DFT results

rhombohedral calcium lead selenide (CaPb₄Se₅) (No. 166) / r²SCAN+rVV10 / ρ_calc: 7.38 g/cm3 / energy above the convex hull of competing phases: 13 meV atom⁻¹ / cohesion energy: 3.80 eV atom⁻¹
orthorhombic scandium telluride (Sc₂Te₃) (No. 70), temperature: 600, bands: hse06, carriers: holes, doping: 19 / AMSET without the carriers' screening of phonons (r²SCAN's bands fitted to HSE06's, with spin-orbit coupling) / AMSET-predicted Seebeck coefficient α at nh = 10¹⁹ cm⁻³ and T = 600 K: 264 μV/K / peak thermoelectric power factor (PF) for holes calculated with AMSET at 600 K: 10.6 μW/(cm K²) / AMSET best-axis power factor S²σ at optimal hole doping at 600 K: 10.7 μW/(cm K²) / AMSET p-type PF_best/PF_worst at 600 K and the optimal doping for the best axis: 1.0 / figure of merit zT at 600 K and optimal hole doping, using an assumed value of κl: 0.44
(C2H6)(CH4)(HCl)2(PBrF2) (P1), (110) surface / r²SCAN+rVV10 / surface energy σ: 0.1 J m⁻²
Ca4ZrN3 (P21/m) / r2SCAN / incompressibility: 60 GPa
tetragonal erbium iron gallium carbide (ErFe₂Ga₂C) (No. 123) / r2SCAN / shear elastic modulus: 83 GPa / modulus of elasticity in tension: 204 GPa
rhombohedral Ge₄Se₃S (No. 160) / r²SCAN+rVV10 / calculated band gap Eg: 0.1 eV; vs measured: GeS0.25Se0.75 (alloy, Pnma): band gap = 1.27 eV (nanostructure, diffuse reflectance)
SiTe2 (Ibam), (010) surface / r2SCAN / surface energy σ: 0.1 J m⁻²
monoclinic Cd₃Ga₂Si₂As₂P₂S₄ (No. 7) / r2SCAN / ρ_calc: 4.22 g/cm3 / energy above the convex hull of competing phases: 20 meV atom⁻¹ / cohesion energy: 3.39 eV atom⁻¹
CuBe2InSe4 (I-42m), wavelength: 429, thickness: 400, diameter: 20, bias: 0.8, gap: HSE06, bands: semilocal / HSE06, with r²SCAN's spin-orbit correction / calculated photodiode band gap: 2.17 eV
orthorhombic calcium aluminum selenide (CaAl₂Se₄) (No. 66) / r²SCAN+rVV10 / V/N: 25 Å³/atom
monoclinic strontium protactinium phosphide (Sr₂PaP₃) (No. 12) / r2SCAN / magnetization M: 0.0 μB/atom
orthorhombic vanadium nickel boride (V₃NiB₅) (No. 63) / r2SCAN / incompressibility: 288 GPa
P2-NaCoO₂ (No. 194), temperature: 300, grain: 20 / Boltzmann equation in r²SCAN+U / average lattice thermal conductivity at 300 K from the Boltzmann transport equation with r2SCAN+U: 40.36 W m-1 K-1 / r2SCAN+U BTE phonon thermal conductivity κph in the direction of poorest heat conduction at 300 K: 12.48 W m-1 K-1 / κ_lat anisotropy ratio (max/min) at 300 K from BTE calculations using r2SCAN with a Hubbard U correction: 4.35 / r2SCAN+U BTE mode-averaged phonon linewidth normalized by frequency at 300 K: 0.80 % / wave-like tunneling fraction of the lattice thermal conductivity at 300 K from the Boltzmann transport equation with r2SCAN+U: 0.00 % / r2SCAN+U direction-averaged lattice thermal conductivity κL for 20 nm grains at 300 K: 14.0 W m-1 K-1; vs measured: NaCoO2 (R-3m): thermal conductivity = 37 W/(m K) (in the basal plane, 300 K)
Ta9IrSb2 (P-3) / r²SCAN+rVV10 / incompressibility: 219 GPa
tetragonal CuB₂O₄ (No. 136) / r²SCAN+U / highest magnetic moment on any atom: 0.68 μB / saturation magnetization: 0.00 T / energy change from FM to the most stable non-FM ordering: -1 meV per magnetic atom
ZnMnIn4O8 (F-43m) / r²SCAN+U / ρ_calc: 6.47 g/cm3 / energy above the convex hull of competing phases: 19 meV atom⁻¹